At the PBEsol level, BaSrZr2O6 (No. 44) shows an ε_∞ (isotropic average) of 4.812 and a n_avg (long-wavelength limit, mean over directions) of 2.194.
At the PBE+D3 level, CuZnCl4 (P-4m2) (remark: doubtful: it includes the strain energy of another functional's geometry) shows a formation enthalpy of -0.8 eV atom⁻¹.
According to PBEsol, Al6P5As (P3m1) (+2% biaxial strain in the (0001) plane) has a cell volume per atom of 21 A^3/atom.
According to PET-MAD-S 1.6 (machine-learned potential), PbSn4Te5 (I4/mmm) (+3% biaxial strain in the (100) plane) has a cell volume per atom of 34 A^3/atom.
According to PBE, a sheet of Nb2SSe3 has a work function of 5.6 eV.
According to PBE+U, CaFeTaO5 (C2/c) has a cell volume per atom of 14 A^3/atom.
According to PBEsol, Pb3S2Se (No. 139) (-1% (001) biaxial strain) has a relative change in the (001) interplanar spacing of 0.195 %.
According to PBEsol, indium arsenide (+2% [111] uniaxial strain, lateral dimensions fixed) has an elastic strain energy of 3.188 meV atom⁻¹ and a uniaxial stress (+ tensile, − compressive) of 1.990 GPa.
At the PBE level, Sn2Ge3Te5 (No. 8) (+1.6% (001) biaxial strain) shows a cell volume per atom of 30 A^3/atom.
At the r2SCAN level, hcp Ni (P63/mmc) shows a cell volume per atom of 11 A^3/atom. Measurements on Ni (Fm-3m) find a volume of 10.94 Å³/atom (293 K, diffraction).
At the PBEsol level, Ag2H2OS (No. 6) shows a ρ of 5.320 g/cm3, a ⟨d_NN⟩ of 1.544 angstrom, a lattice parameter a of 4.182 angstrom, a lattice constant b of 4.160 angstrom, a c lattice constant of 4.809 angstrom and a conventional unit cell angle β of 97.47 degrees.
At the r2SCAN level, CsLiCoF4 (No. 123) (under an applied pressure of 1.5 GPa) shows a lattice parameter a of 4.002 angstrom, a c lattice constant of 6.759 angstrom, a ρ of 4.214 g/cm3, a ⟨d_NN⟩ of 2.142 angstrom, a min. Cs–1NN distance of 3.176 angstrom and a longest Cs bond length in the first coordination shell of 3.380 angstrom.
According to r2SCAN, molybdenum phosphide (No. 187) has a formation enthalpy of -0.7 eV atom⁻¹.
At the r2SCAN level, Hf3VSi8 (No. 21) shows a formation enthalpy of -0.4 eV atom⁻¹.
According to PBE, TiTa2NbC4 (No. 65) (-0.8% (001) biaxial strain) has a theoretical bandgap of 0.0 eV.
At the HSEsol level, a sheet of BiSbSe3 shows an IP of 6.0 eV.